{"compound": "La2GeBr2", "space_group": "R-3m", "system": "temperature: 300", "method": "Boltzmann equation in r2SCAN+D4", "average κ_L at 300 K (BTE, r2SCAN) [W/m-K]": 4.11}
{"compound": "Ce2NOSb", "space_group": "I-4m2, No. 119", "system": "temperature: 300", "method": "Boltzmann equation in r2SCAN", "average κ_L at 300 K (BTE, r2SCAN) [W/m-K]": 7.68}
{"compound": "zirconium triselenide", "space_group": "P21/m, No. 11", "method": "Boltzmann equation in r2SCAN+rVV10", "average κ_L at 300 K (BTE, r2SCAN) [W/m-K]": 4.44, "lattice thermal conductivity along the least conductive direction at 300 K (BTE, r2SCAN) [W/m-K]": 0.92, "wave-like tunneling fraction of the lattice thermal conductivity at 300 K from the Boltzmann transport equation with r2SCAN [%]": 2, "experiment": "thermal conductivity = 5.4 W/(m K) (polycrystal, 82% dense, 300 K, PPMS)"}
{"compound": "AcAl2LaO6", "space_group": "P4/mmm, No. 123", "system": "temperature: 300, grain: 20", "method": "Boltzmann equation in r2SCAN", "average κ_L at 300 K (BTE, r2SCAN) [W/m-K]": 11.85, "lattice thermal conductivity along the least conductive direction at 300 K (BTE, r2SCAN) [W/m-K]": 11.59, "ratio of maximum to minimum directional lattice thermal conductivity at 300 K from the Boltzmann transport equation with the r2SCAN functional": 1.07}